{"formula": "FeCdC2O6", "sg": "#148", "case": "FM ordering", "xc": "r²SCAN", "calculated band gap [eV]": 0.00}
{"formula": "Al5CuNi2", "sg": "#44", "xc": "rMS-RPBEl", "calculated band gap [eV]": 0.00}
{"formula": "Zn5Se4Te", "sg": "R3m", "xc": "HSE06", "calculated band gap [eV]": 1.48}
{"formula": "Pb2HgCa4", "sg": "#166", "xc": "AM05", "calculated band gap [eV]": 0.00}
{"formula": "Be4FeSi", "sg": "F-43m", "xc": "PBEsol+DMFT", "calculated band gap [eV]": 0.69}
{"formula": "Ba2P2O7", "sg": "#12", "xc": "r²SCAN", "calculated band gap [eV]": 5.33}
{"formula": "NaAlSiO4", "sg": "I-4", "case": "I-4 order with 33% unlike pairs", "xc": "r2SCANh", "calculated band gap [eV]": 5.09}
{"formula": "Al8Cu4Np", "sg": "#139", "xc": "HSE06", "calculated band gap [eV]": 0.00}
{"formula": "Pt6TiY", "sg": "#123", "case": "+3.38% shear, axes [110] and [001]", "xc": "r²SCAN", "calculated band gap [eV]": 0.00}
{"formula": "PdNiFe2", "sg": "#123", "xc": "SCAN+rVV10", "calculated band gap [eV]": 0.00}
{"formula": "Cr2Ti3Hf2N7", "sg": "R3m", "xc": "GGA-PBEsol", "calculated band gap [eV]": 0.00}
{"formula": "rock-salt SnTe", "sg": "Fm-3m", "case": "+1.5% uniaxial strain along [111], other dimensions held", "xc": "r²SCAN", "remark": "doubtful: the gap is so narrow that the bands may be crossed or inverted", "calculated band gap [eV]": 0.06, "experiment": "unstrained SnTe (Fm-3m): band gap 0.2 eV"}
{"formula": "Hf2NbCr3N6", "sg": "#156", "case": "P = 10 GPa", "xc": "HSE06", "calculated band gap [eV]": 0.00}
{"formula": "Sn5S2SeTe2", "sg": "#107", "xc": "HSE06", "calculated band gap [eV]": 0.37}
{"formula": "Bi2NiRuTi2", "sg": "#122", "case": "using the Ti2RuNiSb2 cell parameters", "xc": "GGA-PBEsol", "calculated band gap [eV]": 0.31}
{"formula": "Pd3S", "sg": "#63", "case": "+2% (010) biaxial strain", "xc": "GGA-PBEsol", "calculated band gap [eV]": 0.00}
{"formula": "Zr4Pd5In", "sg": "P4/mmm", "case": "+1% uniaxial strain along [110]", "xc": "HSE06", "calculated band gap [eV]": 0.00}
{"formula": "Nb2FeO6", "sg": "#136", "xc": "r²SCAN", "calculated band gap [eV]": 0.24, "experiment": "Nb2FeO6 (columbite, Pbcn): band gap 2.08 eV (Fe2+ to Nb5+ charge transfer)"}
{"formula": "LaYRe2CSi2", "sg": "Cm", "case": "on the lattice of LaYFe2CSi2", "xc": "HSE12", "calculated band gap [eV]": 0.00}
{"formula": "1T-NbSe2", "sg": "#164", "case": "-1.2% strain applied along the [11-20] axis", "xc": "LDA", "calculated band gap [eV]": 0.00, "experiment": "unstrained NbSe2 (P63/mmc): band gap 0 eV (a metal, no gap)"}
{"formula": "SbPSe4", "sg": "#2", "xc": "HSE06+D3", "calculated band gap [eV]": 1.74}
{"formula": "Zn3CoMg2", "sg": "#166", "case": "+2.4% shear, axes [11-20] and [1-100]", "xc": "r2SCAN+rVV10", "calculated band gap [eV]": 0.00}
{"formula": "Aurivillius-phase Nb2Bi2BaO9", "xc": "LDA", "calculated band gap [eV]": 1.46, "experiment": "band gap 3.3 eV (tetragonal)"}
{"formula": "Al5Cr2V2", "sg": "#71", "xc": "PBEsol+DMFT", "calculated band gap [eV]": 0.00}
{"formula": "InAgAuCo", "sg": "#119", "case": "P = 3 GPa", "xc": "AM05", "calculated band gap [eV]": 0.00}
{"formula": "stannite ZnCu2SiTe4", "sg": "#121", "case": "-3% strain applied along the [110] axis", "xc": "HSE06", "calculated band gap [eV]": 0.87, "experiment": "unstrained ZnCu2SiTe4 (stannite, I-42m): band gap 1.47 eV (300 K, direct)"}
{"formula": "ordered In0.625Ga0.375Bi", "sg": "#12", "xc": "GGA-PBEsol", "calculated band gap [eV]": 0.00}
{"formula": "cotunnite (PbCl2)", "sg": "Pnma", "case": "+0.75% shear strain between [010] and [100]", "xc": "mTASK", "calculated band gap [eV]": 5.84, "experiment": "unstrained PbCl2 (orthorhombic, Pnma): band gap 4.88 eV (298 K)"}
{"formula": "AlIn6Sb7", "sg": "#146", "xc": "LAK", "calculated band gap [eV]": 0.55}
{"formula": "AlCu9NiCo", "sg": "#156", "xc": "GGA-PBEsol", "calculated band gap [eV]": 0.00}
{"formula": "Ba2RuFeO6", "sg": "Fm-3m", "xc": "PBEsol+DMFT", "calculated band gap [eV]": 0.87}
{"formula": "C9H11NO3", "sg": "P1", "case": "at 2 GPa", "xc": "evGW0@r2SCAN", "calculated band gap [eV]": 5.97}